HfZrNi$_{3}$ in Cmc2$_{1}$, No. 36; PET-OMat-S (machine-learned potential); volume 15 Å³/atom
Au$_{2}$AgZn in R$\bar{3}$m, No. 166; PBEsol; volume 16 Å³/atom
Ba$_{2}$NiN$_{2}$ in I4/mmm, No. 139; SevenNet-0 (machine-learned potential); volume 22 Å³/atom
ZnSnAsSb in I2$_{1}$2$_{1}$2$_{1}$, No. 24; SevenNet-0 (machine-learned potential); volume 29 Å³/atom
Ba$_{8}$LaYO$_{10}$ in P4, No. 75; r²SCAN; volume 20 Å³/atom
SrAu2ZnGa in F222; r²SCAN; volume 22 Å³/atom
Nb$_{3}$CoBi in P2$_{1}$/m, No. 11; PBEsol; volume 18 Å³/atom
HfAu$_{5}$Zn$_{4}$ in P4/mmm, No. 123; MACE-MPA-0 (machine-learned potential); volume 17 Å³/atom
Li$_{4}$TaNbV$_{2}$S$_{8}$ in Imm2, No. 44; r²SCAN; volume 15 Å³/atom
Ba$_{3}$La$_{3}$YO$_{9}$ in R3, No. 146; PBEsol; volume 19 Å³/atom
Sc2CoAs in Amm2; PET-OMat-S (machine-learned potential); volume 18 Å³/atom
ordered Tl$_{2}$S$_{0.5}$Se$_{0.5}$ in P$\bar{1}$, No. 2; HSE06 (remark: doubtful: it relaxed to a cell whose proportions differ from the given one's by over 8%); volume 34 Å³/atom
HfTiIr$_{4}$Ga$_{2}$ in Cmmm, No. 65; HSE06; volume 15 Å³/atom
Ca$_{3}$Y$_{3}$AsP$_{2}$S$_{3}$ in Cm, No. 8; r2SCAN+rVV10; volume 23 Å³/atom
1T-TiSe2 in P-3m1; rev-vdW-DF2; volume 21 Å³/atom [observed: volume 21.60 Å³/atom (diffraction)]
CdGaBiTe in Cm, No. 8; LDA; volume 32 Å³/atom
monoclinic AlNbO$_{4}$; PBEsol; volume 12 Å³/atom
Al2B3P4As in R3m; r²SCAN; volume 15 Å³/atom
EuRu$_{2}$Si$_{2}$ in I4/mmm, No. 139; SevenNet-l3i5 (machine-learned potential); volume 18 Å³/atom
ordered AgCl$_{0.5}$Br$_{0.5}$ in Fmm2, No. 42; r²SCAN; volume 31 Å³/atom
FePt$_{2}$ in I4$_{1}$/amd, No. 141; PBEsol; volume 14 Å³/atom
Nb6GaGe in Pm-3; PET-MAD-S 1.6 (machine-learned potential); volume 17 Å³/atom
Hf$_{2}$PtNiSi$_{2}$ in R3m, No. 160; LAK; volume 18 Å³/atom
ordered Hf$_{3}$Te$_{0.75}$S$_{0.25}$ in P1, No. 1; PBEsol; volume 21 Å³/atom
Ti$_{3}$Ru$_{2}$Pt in P4/mmm, No. 123; r2SCAN+rVV10+SOC; volume 15 Å³/atom
SnPb$_{2}$CdTe$_{4}$ in P2/m, No. 10; PET-OMAD-S (machine-learned potential); volume 31 Å³/atom
Nb$_{2}$VMo in Fm$\bar{3}$m, No. 225; SevenNet-0 (machine-learned potential); volume 16 Å³/atom
MgCd3Te4 in Pm-3m; PBEsol+SOC; volume 27 Å³/atom
VNi$_{4}$Si$_{3}$ in P4/mmm, No. 123; PET-OMat-S (machine-learned potential); volume 11 Å³/atom
La$_{2}$Co$_{4}$SiGeN$_{2}$ in Amm2, No. 38; MACE-MPA-0 (machine-learned potential); volume 14 Å³/atom
Ir6Te3S in R3; PET-OMAD-S (machine-learned potential); volume 19 Å³/atom
Y$_{6}$MnSn$_{2}$ in P$\bar{6}$2m, No. 189; PBEsol; volume 27 Å³/atom